With PBE+D3(BJ), we obtain for ZrSnS4 (P2/m) a unit cell dimension a of 5.744 angstrom, a lattice parameter b of 3.642 angstrom, a lattice parameter c of 6.408 angstrom, a crystal density of 4.192 g cm⁻³, an average nearest-neighbor distance of 2.557 angstrom and an angle between the a and c axes of the conventional cell of 91.96 degrees.
With GGA-PBE, we obtain for Co1 Fe2 Ni1 (P4/mmm, no. 123) a unit cell dimension a of 2.530 angstrom, a lattice parameter c of 7.077 angstrom, a crystal density of 8.409 g cm⁻³, an average nearest-neighbor distance of 2.512 angstrom and an average distance from Co to its 12 nearest neighbors of 2.516 angstrom.
Calculations on Al1 As1 Ga1 N1 (P3m1, no. 156) with GGA-PBEsol yield a unit cell dimension a of 3.565 angstrom, a lattice parameter c of 5.991 angstrom, a crystal density of 4.675 g cm⁻³, an average nearest-neighbor distance of 2.060 angstrom and a nearest-neighbor distance averaged over Al atoms of 1.881 angstrom.
With r2SCAN+D3(BJ), we obtain for a nanosheet of Ir1 O2 a unit cell dimension a of 3.124 angstrom, an average nearest-neighbor distance of 2.019 angstrom and a thickness between the outermost atoms of 1.813 angstrom.
With PBE+D3(BJ), we obtain for a sheet of HfTe2 a unit cell dimension a of 3.898 angstrom, an average nearest-neighbor distance of 2.879 angstrom and a thickness between the outermost atoms of 3.591 angstrom.
With GGA-PBEsol, we obtain for Co1 Fe1 Ni1 (I4mm, no. 107) a unit cell dimension a of 2.455 angstrom, a lattice parameter c of 10.63 angstrom, a crystal density of 8.999 g cm⁻³, an average nearest-neighbor distance of 2.450 angstrom and an average distance from Fe to its 12 nearest neighbors of 2.482 angstrom.
Calculations on alpha-SnS with rev-vdW-DF2 yield a unit cell dimension a of 11.35 angstrom, a lattice parameter b of 4.026 angstrom, a lattice parameter c of 4.316 angstrom, a crystal density of 5.079 g cm⁻³, an average nearest-neighbor distance of 2.648 angstrom and an average distance from Sn to its 3 nearest neighbors of 2.680 angstrom. Measurements on it find a = 11.201, b = 3.988, c = 4.332 Å (powder XRD, on the paper's own axes) and a density of 5.22 g/cm³ (herzenbergite).
Calculations on a nanosheet of Ga1 In1 S1 Se1 (bilayer, parallel stacking, S over Se) with PBE+D3(BJ) yield a unit cell dimension a of 3.814 angstrom, an average nearest-neighbor distance of 2.507 angstrom, a thickness between the outermost atoms of 13.73 angstrom and a vertical separation of the two layer centers of 8.706 angstrom.
With GGA-PBE, we obtain for In2GaAlO6 (R3) a unit cell dimension a of 5.257 angstrom, a lattice parameter c of 13.78 angstrom, a crystal density of 6.377 g cm⁻³, an average nearest-neighbor distance of 1.974 angstrom and an average distance from In to its 6 nearest neighbors of 2.203 angstrom.
Calculations on a sheet of SbBiSeTe2 with PBE+D3(BJ) yield a unit cell dimension a of 4.218 angstrom, an average nearest-neighbor distance of 3.010 angstrom and a thickness between the outermost atoms of 7.180 angstrom.
Calculations on Ir2Pd3 (Immm) with GGA-PBEsol yield a unit cell dimension a of 2.720 angstrom, a lattice parameter b of 3.872 angstrom, a lattice parameter c of 13.56 angstrom, a crystal density of 16.37 g cm⁻³, an average nearest-neighbor distance of 2.679 angstrom and an average distance from Pd to its 12 nearest neighbors of 2.726 angstrom.
With LDA, we obtain for Ga4 N1 P3 (Amm2, no. 38) a unit cell dimension a of 3.654 angstrom, a lattice parameter b of 7.338 angstrom, a lattice parameter c of 10.33 angstrom, a crystal density of 4.625 g cm⁻³, an average nearest-neighbor distance of 2.146 angstrom and a nearest-neighbor distance averaged over Ga atoms of 2.100 angstrom.
With GGA-PBE, we obtain for Ca1 Cs1 Te3 Y1 (Cmcm, no. 63) a unit cell dimension a of 4.753 angstrom, a lattice parameter b of 17.38 angstrom, a lattice parameter c of 12.25 angstrom, a crystal density of 4.231 g cm⁻³, an average nearest-neighbor distance of 3.158 angstrom and an average distance from Cs to its 13 nearest neighbors of 4.352 angstrom.
With GGA-PBE, we obtain for TaNbN2 (Pmma) a unit cell dimension a of 5.596 angstrom, a lattice parameter b of 2.977 angstrom, a lattice parameter c of 5.155 angstrom, a crystal density of 11.68 g cm⁻³, an average nearest-neighbor distance of 2.213 angstrom and an average distance from N to its 6 nearest neighbors of 2.216 angstrom.
Calculations on a sheet of ZrS2 (two layers, parallel, S over a deeper S) with PBE+D3(BJ) yield a unit cell dimension a of 3.635 angstrom, an average nearest-neighbor distance of 2.557 angstrom, a thickness between the outermost atoms of 8.662 angstrom and a vertical separation of the two layer centers of 5.741 angstrom.
With PBE+D3(BJ), we obtain for a nanosheet of Bi3 N4 (bilayer, parallel stacking, N over Bi) a unit cell dimension a of 3.569 angstrom, an average nearest-neighbor distance of 2.323 angstrom, a thickness between the outermost atoms of 17.64 angstrom and a vertical separation of the two layer centers of 9.717 angstrom.
With PBE+D3(BJ), we obtain for a sheet of Sc2SeTe2 (two layers, parallel, Te over Se) a unit cell dimension a of 4.005 angstrom, an average nearest-neighbor distance of 2.775 angstrom, a thickness between the outermost atoms of 17.05 angstrom and a vertical separation of the two layer centers of 10.34 angstrom.
Calculations on AuPbO2 (P63/mmc) with GGA-PBE yield a unit cell dimension a of 3.758 angstrom, a lattice parameter c of 12.41 angstrom, a crystal density of 9.540 g cm⁻³, an average nearest-neighbor distance of 2.100 angstrom and an average distance from Pb to its 6 nearest neighbors of 2.440 angstrom.
Calculations on a nanosheet of Se1 Te1 Zr1 (bilayer, parallel stacking, Se over Te) with PBE+D3(BJ) yield a unit cell dimension a of 3.820 angstrom, an average nearest-neighbor distance of 2.753 angstrom, a thickness between the outermost atoms of 10.43 angstrom and a vertical separation of the two layer centers of 7.015 angstrom.
With LDA, we obtain for Ba1 Hf2 O6 Sr1 (P4/mmm, no. 123) a unit cell dimension a of 4.090 angstrom, a lattice parameter c of 8.179 angstrom, a crystal density of 8.228 g cm⁻³, an average nearest-neighbor distance of 2.206 angstrom and an average distance from Hf to its 6 nearest neighbors of 2.045 angstrom.
With GGA-PBEsol, we obtain for AgCu2Sn (Pmm2) a unit cell dimension a of 4.406 angstrom, a lattice parameter b of 5.562 angstrom, a lattice parameter c of 5.025 angstrom, a crystal density of 9.538 g cm⁻³, an average nearest-neighbor distance of 2.718 angstrom and an average distance from Cu to its 12 nearest neighbors of 2.787 angstrom.
With PBE+D3(BJ), we obtain for a nanosheet of Se1 Sn1 Te1 (two monolayers in the same orientation, tellurium above tellurium) a unit cell dimension a of 3.958 angstrom, an average nearest-neighbor distance of 2.827 angstrom, a thickness between the outermost atoms of 9.585 angstrom and a vertical separation of the two layer centers of 6.180 angstrom.
Calculations on a nanosheet of Pt1 S1 Se1 (two monolayers in the same orientation, selenium above selenium) with PBE+D3(BJ) yield a unit cell dimension a of 3.644 angstrom, an average nearest-neighbor distance of 2.445 angstrom, a thickness between the outermost atoms of 7.413 angstrom and a vertical separation of the two layer centers of 4.867 angstrom.
Calculations on Pt2 Sr1 (Fd3̄m, no. 227) with r²SCAN yield a unit cell dimension a of 7.828 angstrom, a crystal density of 13.23 g cm⁻³, an average nearest-neighbor distance of 2.927 angstrom and an average distance from Pt to its 6 nearest neighbors of 2.768 angstrom. As measured, Pt2 Sr1 (Fd-3m) has a = 7.742 Å (Cu2Mg type (C15), X-ray diffraction) and a density of 13.65 g/cm³ (Cu2Mg type (C15)).
Calculations on a nanosheet of S2 W1 (double layer, 180° relative rotation, S facing a hollow of the other layer) with PBE+D3(BJ) yield a unit cell dimension a of 3.158 angstrom, an average nearest-neighbor distance of 2.409 angstrom, a thickness between the outermost atoms of 9.297 angstrom and a vertical separation of the two layer centers of 6.145 angstrom.
With r2SCAN+D3(BJ), we obtain for a nanosheet of Mo1 S1 Te1 (bilayer, parallel stacking, Te over S) a unit cell dimension a of 3.349 angstrom, an average nearest-neighbor distance of 2.519 angstrom, a thickness between the outermost atoms of 10.56 angstrom and a vertical separation of the two layer centers of 7.206 angstrom.
With PBE+D3(BJ), we obtain for a nanosheet of Br1 Cl1 Ni1 (double layer, interlayer rotation 180°, Cl at the Ni top site) a unit cell dimension a of 3.550 angstrom, an average nearest-neighbor distance of 2.445 angstrom, a thickness between the outermost atoms of 8.628 angstrom and a vertical separation of the two layer centers of 5.900 angstrom.
Calculations on a sheet of NbSSe (two layers, parallel, Se over a hollow) with PBE+D3(BJ) yield a unit cell dimension a of 3.364 angstrom, an average nearest-neighbor distance of 2.507 angstrom, a thickness between the outermost atoms of 9.311 angstrom and a vertical separation of the two layer centers of 6.065 angstrom.
Calculations on a nanosheet of Br1 N1 Zr1 (bilayer, one layer rotated by 180°, Br directly above Br) with PBE+D3(BJ) yield a unit cell dimension a of 3.626 angstrom, an average nearest-neighbor distance of 2.386 angstrom, a thickness between the outermost atoms of 16.77 angstrom and a vertical separation of the two layer centers of 10.21 angstrom.
With PBE+D3(BJ), we obtain for a sheet of In2GaSe4 (two layers, turned 180°, Se over In) a unit cell dimension a of 4.089 angstrom, an average nearest-neighbor distance of 2.582 angstrom, a thickness between the outermost atoms of 23.48 angstrom and a vertical separation of the two layer centers of 13.21 angstrom.
With PBE+D3(BJ), we obtain for a nanosheet of S2 Ta1 (two stacked monolayers, same orientation, sulfur over hollow sites) a unit cell dimension a of 3.306 angstrom, an average nearest-neighbor distance of 2.469 angstrom, a thickness between the outermost atoms of 9.113 angstrom and a vertical separation of the two layer centers of 5.975 angstrom.
Calculations on a sheet of WSeTe (two layers, turned 180°, Te over Se) with PBE+D3(BJ) yield a unit cell dimension a of 3.386 angstrom, an average nearest-neighbor distance of 2.603 angstrom, a thickness between the outermost atoms of 10.78 angstrom and a vertical separation of the two layer centers of 7.267 angstrom.